Calculated properties

| Formula | Symmetry | Case | Theory | Calculated direct band gap [eV] | expt. |
|---|---|---|---|---|---|
| orthorhombic SiS2 | Ibam | -2.25% uniaxial strain along [010], other dimensions held | DD-PBE0 | 4.792 | - |
| Sc2Si2O7 | P21/c | lattice fixed to that of Y2Si2O7 | HSE06 | 6.151 | - |
| KHCl2 | R-3m | - | optPBE-vdW | 5.325 | - |
| scheelite-type SrMoO4 | I41/a | - | DD-RSH-CAM | 7.068 | - |
| Hf2N2Se | P-3m1 | - | HSE06 | 2.820 | - |
| zinc-blende MgTe | - | - | DD-RSH-CAM | 3.747 | band gap 3.6 eV |
| K2GaYO4 | P2/m | - | LDA | 2.667 | - |
| NaRhS2 | R-3m | - | r²SCAN | 1.341 | - |